With vdW-DF-C09, we obtain for LuRbTe2 (I4/mcm) (remark: doubtful: it includes the strain energy of another functional's geometry) a heat of formation of -1.21 eV atom⁻¹. Calculations on TaSTe (F-43m) (on the lattice of ReSTe) with HSE06 yield a calculated band gap of 0.00 eV. With RPBE, we obtain for Ga3As2Sb (I-4m2, no. 119) an elastic stiffness c44 of 41.35 GPa, a Hill-averaged Poisson ratio of 0.228, a Vickers hardness (empirical model) of 5.068 GPa, a longitudinal wave velocity of the polycrystalline aggregate of 4.374 km/s, an aggregate shear-wave velocity VS of 2.596 km/s and a Debye temperature (elastic) of 286.3 K. Calculations on ordered CsCdCl1.5Br1.5 (P-6m2, no. 187) (biaxial ε∥ = +1%, (10-10) plane) with PBE yield a lattice parameter c of 6.829 angstrom, a density of 3.906 g/cm^3, a mean nearest-neighbour distance of 2.951 angstrom, a shortest bond length from Cl to its first coordination sphere of 2.672 angstrom, a first-shell Cl bond distance (max.) of 2.678 angstrom and a strain perpendicular to the (10-10) plane of -0.604 %. Calculations on Na4CuPdF8 (P-1, no. 2) (biaxial ε∥ = +1.2%, (001) plane) with MACE-MPA-0+D3(BJ) (machine-learned potential) yield a strain energy Es of 0.805 meV/atom and a mean in-plane stress σ∥ (positive = tensile) of 0.811 GPa. Calculations on L12 YIn3 with PBEsol (remark: doubtful) yield an average Fermi velocity of 7.439 10⁵ m/s. Calculations on In5Ga3Se5S3 (Pm) (+1% biaxial strain in the (001) plane) with r²SCAN+D3(BJ) yield a directionally averaged hole effective mass (harmonic mean) of 0.279 m_e, a strain energy Es of 1.567 meV/atom and a mean in-plane stress σ∥ (positive = tensile) of 0.984 GPa. Calculations on ordered Zr0.25Hf0.75C (R-3m, no. 166) with r2SCAN yield a calculated band gap of 0.00 eV. Calculations on AgInOS (R3m, no. 160) with MACE-MPA-0 (machine-learned potential) yield an elastic stiffness c11 of 135.7 GPa, an elastic stiffness c12 of 85.65 GPa, an elastic stiffness c13 of 48.85 GPa, an elastic stiffness c33 of 70.63 GPa and an elastic stiffness c44 of -110.2 GPa. With r2SCAN, we obtain for Tl3Al (P4/mmm) (remark: doubtful) an average Fermi velocity of 8.778 10⁵ m/s. With MACE-MPA-0 (machine-learned potential), we obtain for La2PbTiO6 (I4/m) (remark: without LO-TO splitting) a highest optical phonon frequency at Γ of 703 cm-1. Calculations on Sc2TiAlO6 (P4/mmm, no. 123) with MACE-MPA-0 (machine-learned potential) yield a lowest Γ-point phonon frequency excluding acoustic modes (imaginary reported as negative) of -233.0 cm-1. Calculations on SnWO5 (Cc, no. 9) with r2SCAN yield a first-shell Sn bond distance (max.) of 2.246 angstrom. Calculations on Cs2Zn3N2Te (P6/mmm, no. 191) with PBEsol (remark: doubtful) yield a directionally averaged hole effective mass (harmonic mean) of 0.646 m_e. With HSE06@PBE, we obtain for ordered Hf0.5Zr0.5O2 (P21/m, no. 11) a calculated band gap of 6.24 eV. With PBE+D3, we obtain for ordered AlP0.5As0.25Sb0.25 (Cm, no. 8) a mean atomic volume of 23.6 Å3/atom. With r2SCAN, we obtain for cubic perovskite CaMoO3 (Pm-3m, no. 221) (under 6 GPa) a density of states N(E) averaged over approximately EF ± 0.2 eV of 0.337 states/eV per atom. With GFN1-xTB (tight binding), we obtain for cubic aluminum arsenide (biaxial ε∥ = -2%, (001) plane) a strain energy Es of 4.430 meV/atom and a mean in-plane stress σ∥ (positive = tensile) of -1.705 GPa. Calculations on Al3V3N8 (P-6, no. 174) (-0.8% [1-100] uniaxial strain) with PBEsol (remark: doubtful) yield a density of states N(E) averaged over approximately EF ± 0.4 eV of 0.164 states/eV per atom. Calculations on η-Cu2In (P63/mmc, no. 194) with LDA (remark: doubtful: it includes the strain energy of another functional's geometry) yield a heat of formation of 0.11 eV atom⁻¹. When it is measured, the formation enthalpy is -24 kJ/mol (η). With PBE, we obtain for Zr3Sn3N8 (R3, no. 146) a density of 5.542 g/cm^3, a mean nearest-neighbour distance of 2.070 angstrom, a unit-cell parameter a of 10.77 angstrom, a lattice parameter c of 6.644 angstrom and a mean bond length between the Sn site and its 4 nearest neighbours of 2.080 angstrom. Calculations on ScZn2S3F (P-6m2) with PBEsol yield a mean atomic volume of 15.2 Å3/atom. With HSE06, we obtain for a 2D slab of ordered Hf0.25Zr0.75S2 a calculated lowest direct bandgap of 2.010 eV. With PBE, we obtain for ordered CdS0.5Se0.5 (P-4m2, no. 115) (remark: doubtful) an average high-frequency dielectric constant of 7.319 and a long-wavelength index of refraction (isotropic average) of 2.705. As measured, CdS0.5Se0.5 (alloy, P63mc) has a refractive index of 2.35 (film, transmission). With PET-OMat-S (machine-learned potential), we obtain for Nb2CN (C2/m) (-4.5% biaxial strain in the (001) plane) a strain energy Es of 92.15 meV/atom and a mean in-plane stress σ∥ (positive = tensile) of -30.77 GPa. With r2SCAN, we obtain for Ba2SbI (P4/mmm) (+0.8% biaxial strain in the (001) plane) a density of states N(E) averaged over approximately EF ± 0.2 eV of 0.106 states/eV per atom. Calculations on Bi3Sb (R3m, no. 160) (biaxial ε∥ = +1%, (0001) plane) with PET-OMAD-S (machine-learned potential) yield a lowest Γ-point phonon frequency excluding acoustic modes (imaginary reported as negative) of 48.80 cm-1. Calculations on manganese(II) telluride (P63/mmc, no. 194) (under 2 GPa) with r2SCAN yield a largest on-site spin moment of 4.009 μB. Measurements on MnTe (P63/mmc) find an ordered moment of 4.62 μB (for Mn, at 2 K, by neutron diffraction, on a single crystal). With PBE, we obtain for alpha′-Ag3In (+2% [001] uniaxial strain) (remark: doubtful) a density of states N(E) averaged over approximately EF ± 0.2 eV of 0.308 states/eV per atom. With GFN1-xTB (tight binding), we obtain for SnSi5 (C2/m, no. 12) (remark: without LO-TO splitting) a highest optical phonon frequency at Γ of 476 cm-1. With HSE06@PBE, we obtain for zincblende cadmium selenide a calculated lowest direct bandgap of 1.379 eV. Experiment gives CdSe (F-43m) a band gap of 1.7 eV (sphalerite, 300 K, direct). Calculations on ScInO3 (R-3c) with r2SCAN yield a directionally averaged hole effective mass (harmonic mean) of 0.831 m_e.